DFT results

Ga6Al2N5P3 (Cm), silicon atom occupying a phosphorus lattice site (site 3 of 3), substitution level 1/6 / DFT-r2SCAN / lattice constant a 12.90 Å / lattice constant b 3.355 Å / lattice constant c 11.89 Å / mean distance from the doped site to its 4 nearest neighbours 2.268 Å / change in volume per atom 0.288 %
Sn2Ge3 (C2/m), silicon atom occupying a germanium lattice site (site 2 of 3), substitution level 1/18 / DFT-PBEsol / lattice constant a 7.356 Å / lattice constant b 4.255 Å / lattice constant c 17.67 Å / mean distance from the doped site to its 4 nearest neighbours 2.492 Å / change in volume per atom -0.471 %
lanthanum phosphate (P6_222), silicon atom occupying a phosphorus lattice site, substitution level 1/6 / DFT-r2SCAN / lattice constant a 7.250 Å / lattice constant c 6.493 Å / mean distance from the doped site to its 4 nearest neighbours 1.619 Å / change in volume per atom 0.774 %
K2TlBr3 (Immm) / DFT-HSE06 / lattice constant a 4.736 Å / lattice constant b 6.691 Å / lattice constant c 14.23 Å / density 3.846 g/cm³ / mean distance to the nearest neighbour 3.336 Å / shortest distance between two atoms 3.332 Å
Ba3SiO (Pnma) / DFT-r2SCAN / lattice constant a 7.638 Å / lattice constant b 10.75 Å / lattice constant c 7.534 Å [lab value: a = 7.581, b = 10.706, c = 7.543 Å (orthorhombic inverse perovskite, ceramic, 300 K, powder XRD, on the paper's own axes)]
In4Al10GeSb13 (P1) / DFT-r2SCAN / lattice constant a 7.653 Å / lattice constant b 7.659 Å / lattice constant c 15.90 Å
BaSn2O3 (C2/c) / DFT-HSE06 / lattice constant a 5.721 Å / lattice constant b 10.83 Å / lattice constant c 8.144 Å / density 5.564 g/cm³ / mean distance to the nearest neighbour 2.157 Å / β of the conventional cell 90.76 °
BZrN2Cl (I-4m2), O substituting for N, 1 in 10 / DFT-r2SCAN / lattice constant a 3.980 Å / lattice constant c 8.792 Å / mean distance from the doped site to its nearest neighbour 1.301 Å / change in volume per atom 1.030 %
InGa4Al3N8 (Pm), oxygen atom occupying a nitrogen lattice site (site 3 of 8), substitution level 1/16 / DFT-r2SCAN / lattice constant a 5.570 Å / lattice constant b 3.200 Å / lattice constant c 10.42 Å / mean distance from the doped site to its 4 nearest neighbours 2.002 Å / change in volume per atom 1.059 %
Cd3Zn4O7 (Cm), manganese atom occupying a zinc lattice site (site 3 of 4), substitution level 1/12 / DFT-r2SCAN / lattice constant a 5.795 Å / lattice constant b 3.346 Å / lattice constant c 19.77 Å / mean distance from the doped site to its 4 nearest neighbours 2.049 Å / change in volume per atom 0.481 %
ZrAuIn (P6_3mc), tungsten atom occupying a zirconium lattice site, substitution level 1/12 / DFT-r2SCAN / lattice constant a 4.609 Å / lattice constant c 6.755 Å / mean distance from the doped site to its 14 nearest neighbours 3.157 Å / change in volume per atom -1.709 %
Cd2Zn5S5Se2 (R3m), chlorine atom occupying a sulfur lattice site (site 4 of 5), substitution level 1/15 / DFT-r2SCAN / lattice constant a 3.956 Å / lattice constant c 69.17 Å / mean distance from the doped site to its 4 nearest neighbours 2.664 Å / change in volume per atom 1.237 %
lithium niobite (LiNbO2), gold atom occupying a lithium lattice site, substitution level 1/8 / DFT-HSE06 / lattice constant a 2.910 Å / lattice constant c 10.89 Å / mean distance from the doped site to its 6 nearest neighbours 2.359 Å / change in volume per atom 5.984 %
potassium tetrafluorobromate (I4/mcm), selenium atom occupying a fluorine lattice site, substitution level 1/16 / DFT-HSE06 / lattice constant a 6.532 Å / lattice constant c 11.43 Å / mean distance from the doped site to its nearest neighbour 2.290 Å / change in volume per atom 9.993 %
rock-salt zirconium nitride, chromium atom occupying a zirconium lattice site, with 3.7% chromium / DFT-r2SCAN / lattice constant a 4.575 Å / mean distance from the doped site to its 6 nearest neighbours 2.202 Å / change in volume per atom -0.755 %
Hg4S2SeTe (I-42m), iodine atom occupying a tellurium lattice site, substitution level 1/4 / DFT-r2SCAN / lattice constant a 6.194 Å / lattice constant c 12.38 Å / mean distance from the doped site to its 4 nearest neighbours 3.092 Å / change in volume per atom 1.511 %
GdCd3 (P6_3/mmc) / DFT-PBEsol / lattice constant a 6.559 Å / lattice constant c 4.902 Å / density 8.992 g/cm³ / mean distance to the nearest neighbour 3.076 Å / shortest distance between two atoms 3.054 Å [lab value: a = 6.623, c = 4.933 Å (powder X-ray diffraction)]
ScZn2Ga (P4/mmm), germanium atom occupying a gallium lattice site, with 12.5% germanium / DFT-r2SCAN / lattice constant a 3.991 Å / lattice constant c 4.122 Å / mean distance from the doped site to its 12 nearest neighbours 2.870 Å / change in volume per atom -0.077 %
TiV3In2C2 (P3m1), zirconium atom occupying a titanium lattice site, substitution level 1/4 / DFT-PBEsol / lattice constant a 3.019 Å / lattice constant c 13.72 Å / mean distance from the doped site to its 3 nearest neighbours 2.207 Å / change in volume per atom 1.576 %
CdZn7S6Se2 (Cm), iodine atom occupying a sulfur lattice site (site 1 of 6), substitution level 1/12 / DFT-r2SCAN / lattice constant a 26.83 Å / lattice constant b 3.925 Å / lattice constant c 6.797 Å / change in volume per atom 3.316 %
FeCoSi (Pnma), Ir substituting for Co, 12.5% Ir / DFT-PBEsol / lattice constant a 4.835 Å / lattice constant b 3.730 Å / lattice constant c 7.089 Å / mean distance from the doped site to its 13 nearest neighbours 2.572 Å / change in volume per atom 1.696 %
Sc3PtAu2In3 (P31m), Cu substituting for Au, 1 in 6 / DFT-r2SCAN / lattice constant a 7.594 Å / lattice constant c 3.575 Å / mean distance from the doped site to its 9 nearest neighbours 2.863 Å / change in volume per atom -0.831 %
NbW2Mo (F-43m) / DFT-r2SCAN / lattice constant a 6.381 Å / density 14.22 g/cm³ / mean distance to the nearest neighbour 2.763 Å / shortest distance between two atoms 2.763 Å
Sr2H3B5O11 (C2), N substituting for O (site 6 of 6), 1 in 22 / DFT-HSE06 / lattice constant a 10.29 Å / lattice constant b 8.039 Å / lattice constant c 6.405 Å / mean distance from the doped site to its 2 nearest neighbours 1.474 Å / change in volume per atom 1.278 %
body-centered tetragonal indium, gallium on a lattice site, substitution level 1/32 / DFT-r2SCAN (remark: doubtful: the k-mesh, or the interpolation on it, may be too coarse) / lattice constant a 3.201 Å / lattice constant c 5.077 Å
Au5Sn (R32), manganese atom occupying a gold lattice site (next to 9 Au and 3 Sn), substitution level 1/20 / DFT-r2SCAN (remark: doubtful: the k-mesh, or the interpolation on it, may be too coarse) / lattice constant a 5.131 Å / lattice constant c 14.47 Å
CuMoO4-III (P-1), Pd substituting for Cu, 1 in 4 / DFT-r2SCAN (remark: not the ground state) / lattice constant a 4.859 Å / lattice constant b 4.846 Å / lattice constant c 6.035 Å / mean distance from the doped site to its 4 nearest neighbours 1.996 Å / change in volume per atom 4.077 %
MnBiS2Cl (Pnma) / DFT-r2SCAN (remark: not the ground state) / lattice constant a 9.461 Å / lattice constant b 3.887 Å / lattice constant c 12.37 Å [lab value: a = 9.502, b = 3.88, c = 12.305 Å (diffraction, on the paper's own axes)]
Zr2PdSi2 (Immm) / DFT-r2SCAN / lattice constant a 3.809 Å / lattice constant b 5.405 Å / lattice constant c 8.250 Å
Hf3Fe2In3 (P31m), germanium atom occupying an indium lattice site, substitution level 1/9 / DFT-r2SCAN / lattice constant a 7.209 Å / lattice constant c 3.232 Å / mean distance from the doped site to its 12 nearest neighbours 2.988 Å / change in volume per atom -1.294 %
In2SeS (P3m1), Br substituting for Se (site 2 of 3), 1 in 9 / r²SCAN+D3(BJ) / lattice constant a 3.952 Å / lattice constant c 24.94 Å / mean distance from the doped site to its 3 nearest neighbours 2.822 Å / change in volume per atom 0.624 %
Hf3ZrN2 (C2/m) / DFT-r2SCAN / lattice constant a 11.81 Å / lattice constant b 3.241 Å / lattice constant c 11.22 Å